Computed values

When a substitutional Mn impurity at the Ni site (next to 9 Ni and 3 Si) in Ni₅Si (P6̄2m) (sublattice concentration 1/30) is calculated with PBEsol, the cell parameter a is 4.252 Å, the lattice parameter c is 3.988 Å, the ⟨d⟩ from the doped site to its 12 NNs is 2.460 Å and the lattice volume change on a per-atom basis is 0.597 %. When a thin (110)-oriented layer of Pd₂TiZr (around 13 Å in thickness, indices relative to the ordered structure's axes, outermost Pd exchanged for Pt) is calculated with vdW-DF-cx, the density of states within about 0.2 eV of the Fermi energy is 0.970 states/eV per atom. When a neutral Sc vacancy defect (site 2 of 2) in Sc₂LuYO₆ (R3) (40-atom supercell) is calculated with HSE06, the calculated widest band gap in the vicinity of the Fermi level is 3.896 eV, the calculated E_gap (HOMO-LUMO) is 1.944 eV, the net spin magnetic moment per cell is 3 μB and the maximum spin magnetic moment on a single atom is 0.700 μB. When La substituting for Y in YNiGe (Pnma) (1 in 8) is calculated with HSE06, the density of states within about 0.4 eV of the Fermi energy is 0.435 states/eV per atom. We ran HSEsol on the (11-20) surface of Sr3Bi2 (P-3m1) (5.6 Å film) and found that its calculated E_g is 0.83 eV. We ran vdW-DF2 on a neutral Al vacancy in CaMgZn2Al (I-4m2) (25-atom cell) and found that its density of states within about 0.4 eV of the Fermi energy is 0.511 states/eV per atom. We ran BEEF-vdW on the (11-20) surface of Ge3SeTe2 (P3m1) (4.1 Å film) and found that its ionization potential (IP) is 5.09 eV. We ran HSE06 on GaCoFe₄ (P4/mmm) and found that its net magnetic moment μ is 2.19 μB/atom. When neutral O in an interstitial position in CuAu₈ (I4/mmm) (27-atom supercell) is calculated with WC, the density of states within about 0.4 eV of the Fermi energy is 0.275 states/eV per atom. When the (010) surface of VWGeSi3 (Amm2) (4.5 Å film) is calculated with r2SCAN, the work function Φ is 4.55 eV. When a neutral Pd interstitial in Pd₆LuNaO₈ (Pm3̄) (32-atom supercell) is calculated with LDA, the calculated E_gap (HOMO-LUMO) is 0.000 eV. We ran r2SCAN on a (010)-oriented Ga₅Cu₂Ba surface (Immm) (17.7-Å-thick slab) and found that its density of states within about 0.2 eV of the Fermi energy is 0.309 states/eV per atom. We ran r2SCAN on a substitutional Fe impurity at the Si site in CdI2-type SiS₂ (sublattice concentration 1/9) (remark: doubtful: the run may have ended in a false, metastable or unconverged electronic or spin state) and found that its calculated widest band gap in the vicinity of the Fermi level is 0.583 eV and its calculated E_gap (HOMO-LUMO) is 0.000 eV. We ran rVV10 on CuC₄N₂H₄Cl₂ (C2/m) (remark: doubtful) and found that its CBM effective mass is 2.57 m_e. When a neutral F vacancy (site 1 of 6) in NaCuZr2F11 (P-1) (30-atom cell, from the pure elements) is calculated with r2SCAN, the ΔE_f is 4.11 eV. We ran WC on a (0001)-oriented Mg₃BN₃ surface (P6₃/m) (6.7-Å-thick slab) (remark: doubtful: it includes the strain energy of another functional's geometry) and found that its surface energy per unit area is 0.74 J m-2. We ran WC on a (010)-oriented In₂PSb surface (P2₁/m) (11.0-Å-thick slab) and found that its density of states within about 0.2 eV of the Fermi energy is 0.417 states/eV per atom. We ran r2SCAN on Ta2PdS6 (C2/m) and found that its density of states within about 0.4 eV of the Fermi energy is 0.097 states/eV per atom. We ran optB86b-vdW on a (101̄0)-oriented Sn₂Ga₃RhY₃ surface (P6̄2m) (18.6-Å-thick slab) and found that its density of states within about 0.2 eV of the Fermi energy is 0.401 states/eV per atom. When a (001)-oriented Sn₂Au surface (C2/c) (4.3-Å-thick slab) is calculated with HSE06 (remark: doubtful: it includes the strain energy of another functional's geometry), the surface energy per unit area is 0.54 J m-2. When Co substituting for Mn in FrRbMnF5 (Pmmm) (1 in 4) is calculated with PBEsol, the substitution energy E_sub is 2.64 eV. We ran PBEsol on Si₅Ge₂Sn₃ (Imm2) and found that its density of states within about 0.4 eV of the Fermi energy is 0.070 states/eV per atom. When the (100) surface of In3Ga2P5 (I-4m2) (8.0 Å film) is calculated with HSE06, the ionization potential (IP) is 5.63 eV. We ran HSE06 on a neutral Ge vacancy defect (12-fold site) in Hf₁₀Ge₇ (P3̄1m) (34-atom supercell) and found that its density of states within about 0.4 eV of the Fermi energy is 0.494 states/eV per atom. When a (110) film of Mg4Ag5Zn (about 9 Å thick, with Al for the outermost Mg) is calculated with HSE12s, the density of states within about 0.2 eV of the Fermi energy is 0.300 states/eV per atom. We ran HSE06 on PtCo₈RhNi (Cm) (remark: doubtful: the run may have ended in a false, metastable or unconverged electronic or spin state) and found that its net magnetic moment μ is 1.65 μB/atom. We ran r2SCAN on a free-standing 2D crystal of BiTi (P4/nmm) (2L) and found that its density of states within about 0.2 eV of the Fermi energy is 0.686 states/eV per atom. We ran r2SCAN on NbTaHf₂C₄ (R3̄m) and found that its cell parameter a is 3.213 Å and its lattice parameter c is 31.59 Å. Measurements on CuScO2 (R-3m) find an optical gap of 3.88 eV (3-layer polytype, powder, UV-vis absorption spectra). We ran r2SCAN on delafossite CuScO₂ (R3̄m) and found that its calculated E_g is 2.47 eV. We ran HSE06 on a (001)-oriented FeLaF₆ surface (Fm3̄m) (12.8-Å-thick slab) and found that its electron affinity is 4.80 eV. When a neutral In antisite on the Ga site (site 5 of 6) in Ga₆InSb₇ (Cm) (42-atom supercell) is calculated with HSE06, the calculated widest band gap in the vicinity of the Fermi level is 0.483 eV and the calculated E_gap (HOMO-LUMO) is 0.483 eV. When a substitutional Li impurity at the Ti site in TiZrTe₄ (P2/m) (sublattice concentration 1/4) is calculated with HSE06 (remark: doubtful: it includes the strain energy of another functional's geometry), the substitution energy E_sub is 2.15 eV.